Computed values

## In3GaAl2Sb6 [P3m1], neutral In-on-Sb antisite (next to 4 Al), 36-atom cell, from the pure elements
SevenNet-l3i5 (machine-learned potential) results
E_form: 1.25 eV

## PbSO3 [P21/m], (010) surface, 5.4 Å film
HSE06@PBE results
theoretical electronic band gap: 4.44 eV

## fluorite-type NiSi₂
MACE-MPA-0 (machine-learned potential) results
volume per atom: 13.5 Å³ per atom
measured: volume 13.17 Å³/atom (diffraction)

## Ta₂W₂Mo₃ [C2/m], (110) slab, 13.1 Å slab
LDA results
DOS near EF (about ±0.2 eV): 0.707 states/eV per atom

## ordered PdSe₀.₇₅S₁.₂₅ [R3]
PBEsol results
DOS near EF (about ±0.4 eV): 0.574 states/eV per atom

## Sn4Se3S5 [Cm]
MACE-MPA-0+D3(BJ) (machine-learned potential) results
VRH shear modulus G: 22.80 GPa
polycrystalline Young's modulus (Hill): 56.27 GPa
Poisson's ratio (Hill): 0.234

## CoNiSi4, (11-20) film, about 9 Å thick ({110} on the underlying cubic axes), with Ru for the outermost Co
r²SCAN results
work function: 4.97 eV

## pyrochroite H2MnO2 [P-3m1], sheet, 3 layers
LDA+U results
remark: not the ground state
E_vac − E_CBM: 1.19 eV

## ordered Sn₀.₃₇₅Si₀.₁₂₅Ge₀.₅ [P3m1], substitutional Sb impurity at the Ge site (site 4 of 4), 25% Sb doping
LDA results
DOS near EF (about ±0.4 eV): 0.276 states/eV per atom

## ScInN2 [R-3m], (10-10) surface, 3.8 Å film
PET-OMat-S (machine-learned potential) results
surface formation energy: 1.50 J m⁻²

## β-CsCl, (001) slab, 3.5 Å slab
HSE06 results
theoretical electronic band gap: 5.45 eV
measured: bulk CsCl (Pm-3m): band gap 8.4 eV (approximate, exciton absorption not clearly separated, optical absorption)

## Rb₃NaMg₄F₁₂ [Im3̄m]
SevenNet-0 (machine-learned potential) results
volume per atom: 13.7 Å³ per atom

## ordered Mg₀.₅Cd₀.₅Cl₂ [P2/c], nanosheet, 2L
PBE0@PBE results
theoretical electronic band gap: 6.33 eV

## Sc₈AlInN₁₀ [P4/m]
MACE-MPA-0 (machine-learned potential) results
volume per atom: 11.3 Å³ per atom

## SnPb₃S₄ [Pm3̄m]
WC results
remark: doubtful: it includes the strain energy of another functional's geometry
ΔE_mix vs. Fm3̄m PbS and Fm3̄m SnS: 5.706 meV/atom

## ordered Hf₀.₅Zr₀.₅N [P6̄m2], substitutional C impurity at the N site (next to 6 Hf), 16.7% C doping
LDA results
DOS near EF (about ±0.4 eV): 0.265 states/eV per atom

## RbYCdAs₂ [Cmc2₁]
PBEsol results
lattice parameter a: 4.133 Å
length of lattice vector b: 14.98 Å
lattice parameter c: 8.619 Å
ρ: 5.434 g/cm³
average nearest-neighbour interatomic distance: 2.885 Å
mean separation ⟨d⟩ between rubidium and its 17 closest neighbors: 3.759 Å

## orthorhombic PtSi, (001) slab, 6.0 Å slab
LDA results
work function: 4.91 eV
measured: PtSi (Pnma): work function 5.4 eV (approximate mid-value of reported values)

## Ba₂SrTi₃O₉ [Amm2], substitutional Cs impurity at the Ba site (site 1 of 2), 1/4 substitution
PBEsol results
lattice parameter a: 3.915 Å
length of lattice vector b: 5.748 Å
lattice parameter c: 17.20 Å
doped-site bond distance d_avg, averaged over the 12 nearest neighbours: 2.921 Å
ΔV_atom/V_atom: 3.075 %

## Zn₄TeSe₂O [P4̄2m]
MACE-MPA-0 (machine-learned potential) results
volume per atom: 21.3 Å³ per atom

## In₂GaSb₃ [P3m1], (112̄0) slab, 4.5 Å slab
AM05 results
VBM depth below vacuum: 4.69 eV

## ordered Sc₀.₅Al₀.₅N [P4/mmm], (110) slab, 15.0 Å slab
r²SCAN results
surface formation energy: 1.11 J m⁻²

## Pt₁₀AuAlAs₂ [Pmmm]
PET-MAD-S 1.6 (machine-learned potential) results
VRH shear modulus G: 56.20 GPa
polycrystalline Young's modulus (Hill): 153.4 GPa
Γ-point frequency of the computational cell's topmost phonon branch: 229.5 cm^-1

## HfZr₃CN₃ [R3m], neutral vacant Zr site (site 2 of 3), 32-atom cell, chemical potentials of the pure elements
PBE results
E_form: 4.82 eV

## α-GaF₃, substitutional Si impurity at the Ga site, 1/8 substitution
PBE results
lattice parameter a: 5.147 Å
lattice parameter c: 13.39 Å
doped-site bond distance d_avg, averaged over the 6 nearest neighbours: 1.737 Å
ΔV_atom/V_atom: 2.082 %

## Fe₂B [I4/mcm], (101) slab, 8.0 Å slab
LDA results
work function: 4.30 eV
measured: Fe2B (I4/mcm): work function 3.3 eV

## TlGaTe₂ [I4/mcm], (101) slab, 7.9 Å slab
HSE06@PBE results
E_vac − E_CBM: 3.70 eV

## scheelite-type ZrSiO₄, (001) slab, 5.3 Å slab
PBE results
theoretical minimum direct band gap: 4.069 eV

## FeSi-type RuSi, neutral Si on the Ru site, 32 atoms per supercell
PBEsol results
remark: doubtful
net spin magnetisation per cell: 0.395 μ_B
maximum local spin moment: 0.038 μ_B

## Mg6SeTe5 [P-3m1], (10-10) surface, 7.1 Å film
PBEsol results
surface formation energy: 0.67 J m⁻²

## TaNbSeSTe₂, nanosheet
PET-OMAD-S (machine-learned potential) results
enthalpy of mixing from the two-dimensional end members TaNbSe₂Te₂ and TaNbS₂Te₂ of the same structure type: 0.476 meV/atom

## RhGe [Pnma], (100) slab, 11.3 Å slab
PBEsol results
DOS near EF (about ±0.2 eV): 0.599 states/eV per atom